Calculated properties

| Formula | Symmetry | experimental value | Theory | Remark | Result |
|---|---|---|---|---|---|
| orthorhombic PrGaO$_3$ | - | - | DFT-HSE06 | 4f levels left out | computed smallest direct gap 5.67 eV |
| RbGaGeAs$_4$ | Pnma | - | DFT-HSE06 | - | computed smallest direct gap 1.19 eV |
| HgSbP | P3m1 | - | DFT-HSE06 | - | computed smallest direct gap 1.57 eV |
| PrCd$_3$P$_3$ | P6$_3$/mmc | - | DFT-HSE06 | 4f levels left out | computed smallest direct gap 1.45 eV; computed SOC-corrected band gap 0.96 eV |
| RbGa$_3$ | I$\bar{4}$m2 | - | DFT-HSE06 | - | computed smallest direct gap 0.78 eV; computed SOC-corrected band gap 0.55 eV |
| Ag(C4H6N2S)(NO3) | P21/c | - | DFT-HSE06 | - | computed smallest direct gap 4.04 eV; computed SOC-corrected band gap 4.03 eV |
| BaAu$_2$O$_4$ | I4$_1$/a | - | r2SCAN+U | - | computed smallest direct gap 1.89 eV |
| scheelite-type CaZnF$_4$ | - | - | DFT-HSE06 | - | computed smallest direct gap 7.84 eV |
| MgZrN$_2$ | P3m1 | - | DFT-HSE06 | - | computed smallest direct gap 4.15 eV; computed SOC-corrected band gap 3.29 eV |
| GeSi$_2$O$_6$ | C2/c | - | DFT-HSE06 | - | computed smallest direct gap 5.90 eV; computed SOC-corrected band gap 5.75 eV |
| BaAg$_2$O$_4$ | I4$_1$/a | - | r2SCAN+U | - | computed smallest direct gap 1.39 eV |
| Ba$_2$YInTe$_5$ | Cmc2$_1$ | band gap 1.36 eV (powder, diffuse reflectance) | DFT-HSE06 | - | computed smallest direct gap 1.45 eV; computed SOC-corrected band gap 1.18 eV |
| Ag$_2$CdGeTe$_3$Se | P1 | - | DFT-HSE06 | - | computed smallest direct gap 0.92 eV; computed SOC-corrected band gap 0.73 eV |
| pyrochlore FeF$_3$ | - | - | r2SCAN+U | - | computed smallest direct gap 3.60 eV |
| Ni$_2$V$_4$O$_9$ | P$\bar{3}$c1 | - | DFT-HSE06 | - | computed smallest direct gap 1.46 eV |
| luzonite-type InGa3P4 | P-43m | - | DFT-HSE06 | - | computed smallest direct gap 2.04 eV; computed SOC-corrected band gap 2.00 eV; density ρ 4.30 g/cm^3; formation energy ΔE$_{cp}$ relative to the most competing phases 24 meV per atom |
| chalcopyrite LiGaTe2 | I-42d | band gap 2.41 eV | DFT-HSE06 | - | computed smallest direct gap 2.64 eV |
| Zn(NO$_3$)$_2$·2H$_2$O | P2$_1$/c | - | r2SCAN+D4 | - | computed smallest direct gap 3.92 eV |
| CuPN$_2$ | I$\bar{4}$2d | - | HSE06+D3 | - | computed smallest direct gap 3.69 eV; density ρ 5.45 g/cm^3; formation energy ΔE$_{cp}$ relative to the most competing phases -45 meV per atom |
| CoAs$_2$ | P2$_1$/c | band gap 0.35 eV (thermal gap, approximate) | DFT-HSE06 | - | computed smallest direct gap 0.39 eV |
| Ag$_2$In$_2$TeS$_3$ | C2 | - | DFT-HSE06 | - | computed smallest direct gap 1.31 eV; computed SOC-corrected band gap 1.27 eV |
| Ag$_2$GeO$_3$ | P2$_1$2$_1$2$_1$ | - | DFT-HSE06 | - | computed smallest direct gap 1.52 eV; density ρ 6.33 g/cm^3; formation energy ΔE$_{cp}$ relative to the most competing phases 8 meV per atom |
| IrSb$_6$O$_{12}$ | R$\bar{3}$ | - | DFT-HSE06 | - | computed smallest direct gap 1.41 eV |
| MgCdSn$_2$P$_4$ | I$\bar{4}$ | - | DFT-HSE06 | - | computed smallest direct gap 1.67 eV |
| AgP$_{15}$ | P$\bar{1}$ | - | DFT-HSE06 | - | computed smallest direct gap 1.83 eV |
| BaZnF$_4$ | Cmc2$_1$ | - | DFT-HSE06 | - | computed smallest direct gap 7.16 eV; computed SOC-corrected band gap 7.02 eV; density ρ 5.07 g/cm^3; formation energy ΔE$_{cp}$ relative to the most competing phases 2 meV per atom |
| alpha-Zn$_2$V$_2$O$_7$ | - | - | DFT-HSE06 | - | computed smallest direct gap 4.15 eV |
| K2C2 | I41/acd | - | DFT-HSE06 | - | computed smallest direct gap 4.55 eV |
| antiperovskite Ca3BiN | Pm-3m | - | DFT-HSE06 | - | computed smallest direct gap 1.05 eV; computed SOC-corrected band gap 0.63 eV |
| AgZn$_2$O(BO$_3$) | P2$_1$/c | - | DFT-HSE06 | - | computed smallest direct gap 2.69 eV |
| Bi$_2$TiO$_5$ | Cmc2$_1$ | - | DFT-HSE06 | - | computed smallest direct gap 3.89 eV; computed SOC-corrected band gap 3.61 eV |
| Ag2CdSiS4 | Pmn21 | band gap 2.56 eV (powder, diffuse reflectance) | r2SCAN+rVV10 | - | computed smallest direct gap 1.50 eV |